Calculated properties

Crystal	Space group	Case	experimental value	Functional	Remark	Result
Cd3HgS3Te	R3m	-	-	DFT-PBEsol	doubtful: the gap is so narrow that the bands may be inverted	electron effective mass 0.04 m_e
SrZrO2S	P4mm	-	-	DFT (r2SCAN)	-	lattice constant a 3.993 Å; lattice constant c 5.814 Å; density 4.351 g/cm³; mean distance to the nearest neighbour 2.249 Å
Ca2TeF2	I4/mmm	-	-	DFT (r2SCAN)	without LO-TO splitting	highest zone-center phonon 328 cm-1
Pb$_{2}$CdSSe$_{2}$	Imm2	-	-	PET-MAD-S 1.6 (machine-learned potential)	-	lowest optical phonon at the zone centre (negative if imaginary) 15.55 cm⁻¹
TaNbIr$_{4}$Al$_{6}$	I4/mmm	-	-	DFT-PBEsol	-	volume 14 Å³/atom
magnesium metagermanate ilmenite	-	uniaxial strain ∥ [0001]: -3%, transverse dimensions constant	unstrained MgGeO3 (Pbca): optical gap = 5.68 eV (polycrystal, 295 K, diffuse reflectance)	WC	-	calculated smallest direct gap 3.623 eV
PdAuIn$_{2}$	Fm$\bar{3}$m	-	-	HISS+SOC	-	density of states within about 0.2 eV of the Fermi level 0.196 states/eV per atom; mean Fermi velocity 14.30 10⁵ m/s
BiNbO4	P2/c	-	-	hybrid DFT (HSE06)	-	lowest optical phonon at the zone centre (negative if imaginary) 46.02 cm⁻¹